Simulation summary

[LAK] A15 V₃Sn: theoretical band gap = 0.00 eV [experimental value: band gap = 0 eV (A15, a metal, no gap)]
[rev-vdW-DF2] Sn₃Zr₂SSe₉ in P3m1: volume = 25.5 Å³ per atom
[HSE06 hybrid DFT] Ca₄BiTe₂Br in Cmme: formation energy = -1.63 eV per atom
[r2SCAN meta-GGA] Cd₂PCl in R3m (remark: without LO-TO splitting): highest zone-center phonon frequency = 306 cm⁻¹
[PET-MAD-S 1.6 (machine-learned potential)] CsIF2 in P63/mmc (remark: without LO-TO splitting): highest zone-center phonon frequency = 476 cm⁻¹
[DFT-LDA] Ni-Cu compound Ni₅Cu₃ in Cmmm: net magnetic moment = 0.19 μB per atom
[optPBE-vdW] MnS2 in P63mc, -2.4% biaxial strain in the (0001) plane (remark: doubtful): energy relative to the unstrained cell = 7.118 meV/atom
[GGA-PBEsol] Ti-Nb-Co compound Ti₃NbCo₄ in R3̄m: density of states within about 0.2 eV of the Fermi level = 0.999 states/eV per atom, spin polarisation near the Fermi level = 5.05 %, largest spin moment on one atom = 0.330 μB
[optB88-vdW] Ba-Pt compound Ba₄Pt in Pm3̄m, +1.5% equibiaxial strain in (001), other strain components zero: density of states within about 0.2 eV of the Fermi level = 0.790 states/eV per atom
[r2SCAN meta-GGA] In-Sn compound In₄Sn₃ in R3̄m: density of states within about 0.2 eV of the Fermi level = 0.516 states/eV per atom
[r2SCAN meta-GGA] cadmium zinc sulfide CdZnS₂ in Amm2: volume = 19.9 Å³ per atom
[GGA-PBEsol] Y-Ni-Cu-Zn compound YNiCuZn in R3m, uniaxial strain ∥ [112̄0]: +2%: volume = 16.5 Å³ per atom
[r2SCAN meta-GGA] Mn-V-Rh compound Mn₃VRh₄ in Im3̄m: bulk modulus = 162 GPa
[r2SCAN meta-GGA] Ti-Pd-Pt compound TiPdPt₆ in C2/m: density of states within about 0.2 eV of the Fermi level = 0.972 states/eV per atom
[GGA-PBEsol] UCoAl in P-62m, +1.5% biaxial strain in the (0001) plane: strain normal to the (0001) plane = -1.409 %
[HSE06 hybrid DFT] rock-salt aluminum nitride, uniaxial strain ∥ [001]: -0.75%: theoretical smallest direct gap = 7.388 eV, hole mass (harmonic mean over directions) = 0.593 m_e, energy relative to the unstrained cell = 0.584 meV/atom, uniaxial stress, positive in tension = -2.933 GPa [experimental value: AlN (F-43m): smallest direct gap = 5.93 eV (film, spectroscopic ellipsometry)]
[HSE06 hybrid DFT] niobium selenide Nb₂Se₃ in P2₁/m: volume = 20.1 Å³ per atom [experimental value: volume = 20.02 Å³/atom (diffraction)]
[SevenNet-0 (machine-learned potential)] tantalum ruthenium oxide TaRu₃O₈ in R3̄ (remark: without LO-TO splitting): highest zone-center phonon frequency = 669 cm⁻¹
[MS1] Pb₃SnSe₂Te₂ in P4/mmm: volume = 31.2 Å³ per atom
[r2SCAN meta-GGA] In₂PSb in P3m1: formation energy = -0.24 eV per atom
[PET-OMAD-S (machine-learned potential)] calcium tin antimonide CaSnSb₂ in I4̄2d (remark: doubtful: the cell is unstable against strain in DFT): bulk modulus = 35 GPa
[GGA-PBEsol] hafnium tantalum gallium carbide HfTaGaC in P3̄m1: density of states within about 0.2 eV of the Fermi level = 0.279 states/eV per atom
[HSE06 hybrid DFT] TaPd6Zn in P4/mmm, at 12 GPa: theoretical band gap = 0.00 eV
[r2SCAN meta-GGA] platinum silver fluoride PtAgF₆ in R3̄, under 4 GPa: lattice constant a = 4.929 Å, lattice constant c = 14.33 Å, density = 6.888 g/cm³, mean distance to the nearest neighbour = 1.967 Å, shortest distance from Ag to its first shell of neighbours = 2.232 Å, longest distance from Ag to its first shell of neighbours = 2.232 Å